Calculations on ordered Cs0.5Na2.5P in P3m1, #156 with r2SCAN yield a net magnetic moment μ of 0.00 μB per atom.
With r2SCAN, we obtain for AlAu in P2_13, #198 a net magnetic moment μ of 0.00 μB per atom.
Calculations on GePO2F5 in C2 (gap: HSE06, wavelength: 589, thickness: 500) with r2SCAN yield a theoretical Kane energy E_P of the lowest direct interband transition of 0.41 eV.
Calculations on MnAs2O6 in P-31m with r2SCAN yield a net magnetic moment μ of 0.00 μB per atom.
Calculations on Na2Cu5S5 in P3m1 with r2SCAN yield a net magnetic moment μ of 0.00 μB per atom.
Calculations on Sr2AgP2O8 in C2/m, #12 with r2SCAN yield a formation energy per atom of -2.58 eV per atom.
With r²SCAN+U, we obtain for Fe4Na5O9 in C2/m, #12 an atomic volume of 10.8 A^3/atom.
With PBE, we obtain for InAuLi2 in F-43m, #216 an atomic volume of 17.5 A^3/atom. When it is measured, the volume is 16.90 Å³/atom (diffraction).
Calculations on Fe3CuO6 in R-3, #148 with r2SCAN yield a volumetric mass density of 5.54 g/cm3, an energy relative to competing phases of 16 meV/atom and a cohesive energy per atom of 4.90 eV per atom.
Calculations on elpasolite CuNaRb2F6 with r2SCAN yield a largest site-resolved magnetic moment of 1.22 μ_B, a J_s of 0.00 T and an energy advantage of parallel spin alignment over the best alternative arrangement of -3 meV per magnetic atom.
Calculations on KLuTe2 in R-3m with HSE06 yield a formation energy per atom of -1.54 eV per atom.
Calculations on ScTiSi in Pnma with PBE yield a net magnetic moment μ of 0.31 μB per atom.
With rev-vdW-DF2, we obtain for Ta3Cs2I6Cl3 in C2/m, #12 an atomic volume of 36.5 A^3/atom.
Calculations on ReLi2O3 in C2/m, #12 with r2SCAN yield a formation energy per atom of -1.94 eV per atom.
With r2SCAN, we obtain for TiFe3O6 in R3, #146 a largest site-resolved magnetic moment of 3.71 μ_B, a J_s of 0.46 T and an energy advantage of parallel spin alignment over the best alternative arrangement of -143.8 meV per magnetic atom.
Calculations on GaCr2GdGe in I4mm, #107 with r2SCAN yield a net magnetic moment μ of 1.43 μB per atom.